Calculated properties

crystal	space group	case	method	result	measured
trigonal PdBrF	P3m1	-	r²SCAN+rVV10	net magnetic moment μ 0.00 μB per atom	-
monoclinic Na2ZnSiS4	Pc	-	r²SCAN+rVV10	volumetric mass density 2.59 g/cm3; ΔE vs. competing phases 29 meV atom⁻¹; cohesive energy 3.74 eV atom⁻¹	-
NaLaTe4	P4/nbm	-	r²SCAN+rVV10	formation energy per atom -1.11 eV atom⁻¹	-
tetragonal USbP	P4/nmm	-	r²SCAN+rVV10	net magnetic moment μ 0.00 μB per atom	-
triclinic KAs3O4Cl2	P1	-	r²SCANh	mean atomic volume 21.5 Å3/atom	-
monoclinic CrVCl4	C2/c	-	PBE+U	net magnetic moment μ 0.00 μB per atom	-
tetragonal Co3O4	I-4	-	PBE0	PBE0 band gap 3.05 eV	-
trigonal CoNi2H2	P-3m1	-	DFT (r2SCAN)	formation energy per atom 0.07 eV atom⁻¹	-
cubic BaSrMn2O6	Fm-3m	-	DFT (r2SCAN)	mean atomic volume 11.4 Å3/atom	-
rhombohedral CsCaCl3	R-3c	-	GW (G0W0@r²SCAN)	calculated band gap 8.56 eV	-
trigonal HgSb2O6	P-31m	-	hybrid DFT (HSE06)	calculated band gap 2.23 eV	-
rhombohedral RbAsF6	R-3m	-	DD-r²SCANH with spin-orbit coupling	Eg^dir − Eg (DD-r2SCANH) 0.00 eV	-
monoclinic Ca4Mn3O7	C2/m	-	r²SCAN+U	max. atomic moment 4.25 Bohr magnetons; magnetic polarization J 0.00 T; energy gain of the FM state over the most stable alternative spin configuration -22 meV per magnetic atom	-
CsAlAs2S5	C2	-	r²SCAN+rVV10	volumetric mass density 3.10 g/cm3; ΔE vs. competing phases 12 meV atom⁻¹; cohesive energy 3.67 eV atom⁻¹	-
KWMoO6	F-43m	-	DFT-PBE	mean atomic volume 13.0 Å3/atom	-
triclinic Cu3Mo2O8(OH)2	P-1	-	DFT (r2SCAN)	net magnetic moment μ 0.00 μB per atom	-
triclinic HgTaOF4	P-1	-	r²SCAN+rVV10	formation energy per atom -2.83 eV atom⁻¹	-
trigonal AgPbI3	P-31m	-	r²SCAN+rVV10	incompressibility 18 GPa	-
Ir5Cu4Zn	P4/n	-	DFT-PBE	volumetric mass density 15.67 g/cm3; ΔE vs. competing phases 50 meV atom⁻¹; cohesive energy 5.17 eV atom⁻¹; total density of states (TDOS) at EF 0.67 per eV per atom	-
rhombohedral Mg2NiRu3Sn2	R3m	-	derived from the RPA on formation and cohesion (on PBEsol's orbitals)	RPA formation energy per Mg atom -0.93 eV	-
Na2Ni3In7	P-3m1	-	DFT (r2SCAN)	volumetric mass density 6.52 g/cm3; ΔE vs. competing phases 36 meV atom⁻¹; cohesive energy 2.93 eV atom⁻¹; total density of states (TDOS) at EF 0.41 per eV per atom	-
trigonal MnPdCl6	P-31c	-	r²SCAN+U+rVV10	mean atomic volume 23.4 Å3/atom	-
MnTaO4	Pc	-	DFT-PBE	volumetric mass density 7.44 g/cm3; ΔE vs. competing phases 27 meV atom⁻¹; cohesive energy 6.40 eV atom⁻¹	-
tetragonal HgF2	I41/amd	-	DFT (r2SCAN)	mean atomic volume 19.1 Å3/atom	HgF2 (Fm-3m): volume 14.17 Å³/atom (diffraction)
triclinic NaAgCl4	P-1	-	r²SCAN+rVV10	net magnetic moment μ 0.00 μB per atom	-
trigonal LiMgAlH6	P321	-	a fit to the RPA's screening (on r²SCAN's bands)	screening parameter 1.19 Å⁻¹	-
monoclinic VOF2	Cc	-	r²SCAN+U fit to orders, Monte Carlo	Curie temperature TC by total-energy mapping 42 K	-
W3FeB4	Pmm2	-	DFT (r2SCAN)	G-modulus 198 GPa; Young's modulus of elasticity 493 GPa	-
rhombohedral Ba2CrRuO6	R-3m	transition: Curie	r²SCAN disordered spins, mean field	mean-field Curie temperature from disordered local moments 1416 K	-
rhombohedral Sc4Pt7Ga6	R-3m	-	DFT (r2SCAN)	formation energy per atom -0.97 eV atom⁻¹	-
orthorhombic Na4Ti11O24	Amm2	-	r²SCAN+rVV10	volumetric mass density 3.38 g/cm3; ΔE vs. competing phases 57 meV atom⁻¹; cohesive energy 6.39 eV atom⁻¹	-
orthorhombic BiVO4	Pmn21	-	DFT-PBE	calculated band gap 2.82 eV	-